Simulation summary

V2Al (I4/mmm, no. 139) | HSE06 | density of states within about 0.2 eV of the Fermi level 0.492 states/eV per atom | mean Fermi velocity 4.589 10⁵ m/s | shear modulus (Hill average) 104.2 GPa | Young's modulus (Hill average) 258.5 GPa | elastic constant C11 277.9 GPa | elastic constant C12 145.9 GPa
MgLa3Ru (Pm-3m, no. 221), -0.5% equibiaxial strain in (001) | MS1 | volume 33.3 Å³ per atom
InAl2P2Sb (Cm, no. 8) | r2SCAN+SOC | hole mass (harmonic mean over directions) 0.240 m_e
ordered Ga0.5Al0.5Bi (Ama2, no. 40) | LDA | calculated band gap 0.00 eV
Sr2Cu2Cr2TeS5 (Pm) | PBEsol | volume 19.7 Å³ per atom
Mg6SnO8 (Fm-3m, no. 225), +0.75% equibiaxial strain in (001) | PBEsol | calculated band gap 3.69 eV
Sr2Y4Au4ZnAgIn6 (Imm2, no. 44), keeping the Ca2Y4Au4ZnAgIn6 lattice | HSE06 | density of states within about 0.4 eV of the Fermi level 0.285 states/eV per atom
Mg2CdTe3 (I4/mmm, no. 139) | r2SCAN (remark: doubtful: the gap is so narrow that the bands may be crossed or inverted) | calculated band gap 0.04 eV
TiV3Mn4 (Fmmm, no. 69) | MS-B86bl | density of states within about 0.4 eV of the Fermi level 0.491 states/eV per atom | spin polarisation near the Fermi level -23.84 % | largest spin moment on one atom 0.379 μB
Cd7S5Se2 (C2/m) | MACE-MPA-0 (machine-learned potential) (remark: without LO-TO splitting) | highest zone-center phonon 235 cm⁻¹
chalcopyrite AgAlS2 (I-42d, no. 122), +2% equibiaxial strain in (100) | PET-OMat-S+D3(BJ) (machine-learned potential) | energy relative to the unstrained cell 2.989 meV/atom | mean in-plane stress, positive in tension 1.153 GPa
Ba3Y4O9 (R3, no. 146), -2% equibiaxial strain in (10-10) | HSE06 | calculated band gap 5.00 eV; vs measured: unstrained Ba3Y4O9 (R3): band gap 5.59 eV (powder, diffuse reflectance)